Computed values

[SCAN] Bi2RuFeO6 in R3, rhombohedral: net spin moment = 0.49 μB/atom
[DFT (LDA)] In3GaTe2Se2 in P3m1, trigonal, Br at the Se position (Br_Se) (next to 3 Ga), substitution level 1/8 (remark: doubtful): total magnetic moment per cell = 0.000 Bohr magnetons, maximum spin magnetic moment on a single atom = 0.000 Bohr magnetons
[DFT (PBEsol)] Zn2VAsO7 in Cm, monoclinic, Br at the O position (Br_O) (site 3 of 5), substitution level 1/21: total magnetic moment per cell = 0.999 Bohr magnetons
[PBE0@PBE] hexagonal zinc telluride in P63mc, hexagonal: calculated energy gap = 2.67 eV [observed: ZnTe (P63mc): band gap 2.3 eV (nanostructure, micro-photoluminescence of single nanowires at room temperature)]